Q: What does r²SCAN+U give for triclinic CuFeCrO3 [#2]?
A: The volume is 10.3 Å³ per atom.

Q: What does r²SCAN+U give for CoFe3V2O10 [P21/c]?
A: The volume is 12.2 Å³ per atom.

Q: What does DFT-r2SCAN give for PbHgO3 [R-3]?
A: The volume is 14.5 Å³ per atom.

Task: estimate the DFT-r2SCAN result for Cu3AlO6 [R-3m].
Answer: volume 13.0 Å³ per atom

Q: What does DFT-r2SCAN give for monoclinic Na2CoAlO4 [#7]?
A: The volume is 12.8 Å³ per atom.

Q: What does DFT-r2SCAN give for monoclinic Fe9Ge [#5]?
A: The volume is 12.2 Å³ per atom.

Task: estimate the r²SCAN+U result for monoclinic Y2Ni2Te3O12 [#12].
Answer: volume 14.3 Å³ per atom

Q: What does DFT-r2SCAN give for tetragonal CoMnN2 [#122]?
A: The volume is 10.2 Å³ per atom.

Task: estimate the DFT-r2SCAN result for orthorhombic Ti4CoC2 [#63].
Answer: volume 12.3 Å³ per atom

Q: What does r²SCAN+rVV10 give for cubic SiSeF8 [#216]?
A: The volume is 14.4 Å³ per atom.

Q: What does DFT-r2SCAN give for orthorhombic SrCdHf2O6 [#31]?
A: The volume is 13.1 Å³ per atom.

Q: What does r²SCAN+rVV10 give for La2Ni2Te5 [C2]?
A: The volume is 27.6 Å³ per atom.

Task: estimate the DFT-r2SCAN result for orthorhombic ZrSnS3 [#62].
Answer: volume 25.0 Å³ per atom
Experimentally, ZrSnS3 (Pnma) has a volume of 23.63 Å³/atom (295 K, diffraction).

Task: estimate the DFT-r2SCAN result for orthorhombic Mo3CrC3 [#38].
Answer: volume 10.6 Å³ per atom

Q: What does DFT-r2SCAN give for monoclinic Tl4O(CO3) [#8]?
A: The volume is 22.0 Å³ per atom.

Task: estimate the DFT-r2SCAN result for triclinic CuNbO4 [#2].
Answer: volume 11.3 Å³ per atom

Q: What does r²SCAN+rVV10 give for Ti2TaS5 [P-1]?
A: The volume is 18.2 Å³ per atom.

Q: What does DFT-r2SCAN give for monoclinic Ga5RuO4 [#12]?
A: The volume is 11.9 Å³ per atom.

Task: estimate the vdW-DF-cx result for orthorhombic HfPtGe [#62].
Answer: volume 16.6 Å³ per atom

Task: estimate the DFT-r2SCAN result for triclinic CaPd2O2(SeO4) [#2].
Answer: volume 14.2 Å³ per atom

Task: estimate the r²SCAN+rVV10 result for hexagonal RhZn3Sb3 [#194].
Answer: volume 20.4 Å³ per atom

Q: What does DFT-r2SCAN give for Sr3GaSb3 [Cmce] (no spin)?
A: The volume is 34.4 Å³ per atom.
In the lab, Sr3GaSb3 (P21/c) shows a volume of 33.64 Å³/atom (diffraction).

Task: estimate the SCAN result for orthorhombic La3Ga2P [#65].
Answer: volume 28.5 Å³ per atom

Task: estimate the DFT-r2SCAN result for BaMo2O7 [P4/mmm].
Answer: volume 14.5 Å³ per atom

Task: estimate the DFT-r2SCAN result for monoclinic K3MoCr2H12 [#12].
Answer: volume 12.2 Å³ per atom

Q: What does DFT-r2SCAN give for Ni2BeSi2 [P-3m1]?
A: The volume is 11.2 Å³ per atom.

Q: What does DFT-r2SCAN give for tetragonal CaSc2Si2 [#139]?
A: The volume is 22.7 Å³ per atom.

Task: estimate the r²SCAN+rVV10 result for trigonal TiCu4As2P2 [#164].
Answer: volume 15.7 Å³ per atom

Task: estimate the DFT-r2SCAN result for Ca2Pd2Te [R-3m].
Answer: volume 25.6 Å³ per atom

Q: What does r²SCANh give for cubic Zr3WN6 [#206]?
A: The volume is 12.4 Å³ per atom.

Q: What does HSE06+D3 give for orthorhombic BiCo2GaO5 [#63]?
A: The volume is 10.8 Å³ per atom.

Task: estimate the r²SCAN+rVV10 result for Ti3NbP5 [P3m1].
Answer: volume 15.8 Å³ per atom